With r²SCAN, we obtain for V4B8H (space group #42) (without spin polarization) a density of 5.07 g/cc, an energy of cohesion of 5.97 eV/atom and a D(E_F) of 0.386 per eV per atom.
Calculations on NiSrN (space group #131) (without spin polarization) with r²SCAN yield a formation energy from the elements of -0.64 eV/atom.
Calculations on Al4Ni5As (space group #123) with r²SCAN yield a formation energy from the elements of -0.50 eV/atom.
Calculations on the (310) facet of B2 nickel beryllide (without spin polarization) with PBE yield a specific surface energy of 2.55 J m-2.
Calculations on AlOCl (space group Pmmn) with r²SCAN yield a net spin moment of 0.00 μB/atom.
With r²SCAN, we obtain for Cu2Ni3Ca (space group #191) a formation energy from the elements of -0.09 eV/atom.
With r²SCAN, we obtain for Ga2CoMg (space group #62) a density of 6.15 g/cc, a decomposition energy (negative if stable) of -11 meV per atom, an energy of cohesion of 3.24 eV/atom and a D(E_F) of 0.16 per eV per atom.
Calculations on the (10-10) facet of MgO (magnesium oxide) (space group #194) with r²SCAN yield an ionization energy of 4.95 eV. In experiments on MgO (Fm-3m), the ionisation energy is 9.1 eV (UPS).
With r2SCAN+D4, we obtain for TaS2 (tantalum disulfide) (space group #186) a volume per atom of 20.0 Å³/atom. When TaS2 (Fmm2) is measured, the volume is 35.06 Å³/atom (diffraction).
Calculations on C in 1000 nm of Ga19In17N36, doped to 7e16 cm⁻³ with VASP (HSE06 on PBE+U geometries) yield a defect energy level relative to the valence band maximum of 0.9045 eV, a log₁₀ of the Shockley-Read-Hall (SRH) carrier lifetime of -8.73 s, an open-circuit voltage (V_OC) of 1.22 V and a base-10 logarithm of the dark current density of -12.5 A/cm².
With r²SCAN, we obtain for AlTlS2 (space group #15) a formation energy from the elements of -1.03 eV/atom.
With r²SCAN, we obtain for K7GdO5 (space group P1) a volume per atom of 21.5 Å³/atom.
Calculations on LaThRu4 (space group P-3m1) with PBE yield a net spin moment of 0.00 μB/atom.
With r2SCAN+rVV10, we obtain for ZnMgO2 (space group #123) a decomposition energy (negative if stable) of 35 meV per atom.
With r²SCAN, we obtain for PtB (platinum monoboride) (space group #63) a density of 15.82 g/cc, a decomposition energy (negative if stable) of 326 meV per atom, an energy of cohesion of 5.82 eV/atom and a D(E_F) of 0.33 per eV per atom. As measured, PtB (hexagonal, P63/mmc) has a density of 17.25 g/cm³ (theoretical density).
Calculations on CuI containing 10^15 Li atoms/cm³, grown at 290 °C and anion richness 1 (0 = anion-poor, 1 = anion-rich) with HSE (33% exact exchange) defect energies in mass action yield a log10 of the p-type carrier density in 1/cm³ of 20.71, a log₁₀ of the concentration of compensating charges in cm⁻³ of 12.19, a log10 of the solid solubility limit in atoms/cm³ of 20.61 and a thermodynamic supersaturation of -0.627 eV.